When Ce3ZrO8 (space group #12) (+1.5% isotropic strain within the (100) plane) is calculated with hybrid DFT (HSE06), the computed smallest direct gap is 3.685 eV.
We ran hybrid DFT (HSE06) on cubic strontium titanate (external pressure of 10 GPa) and found that its computed smallest direct gap is 3.829 eV. In experiments on SrTiO3 (cubic perovskite, Pm-3m) at ambient pressure, the smallest direct gap is 3.77 eV (single crystal, 300 K, spectroscopic ellipsometry).
We ran MS2 on Y3LuO6 (space group #146) (+2.4% isotropic strain within the (0001) plane) and found that its computed smallest direct gap is 4.170 eV.
When a 2D sheet of antimony telluride (strained +1.5% along both in-plane axes) is calculated with DFT (PBEsol), the computed smallest direct gap is 0.814 eV.
We ran HSE06@PBE on AlInGa2S6 (space group #146) (+5.4% shear deformation between [0001] and [1-100]) and found that its computed smallest direct gap is 2.069 eV.
When Al3PAs2 (space group #44) (uniaxially strained by -2% along [010]) is calculated with DFT (PBEsol), the computed smallest direct gap is 1.499 eV.
When willemite-II silicon nitride (space group #220) is calculated with PBE0@PBE, the computed smallest direct gap is 6.439 eV. In the lab, Si3N4 (Fd-3m) shows a band gap of 4.85 eV (powder, soft X-ray emission and absorption).
We ran r2SCANh on Cd2Zn3S3Se2 (space group R3m) (-1.5% uniaxial strain along [0001]) and found that its computed smallest direct gap is 2.415 eV.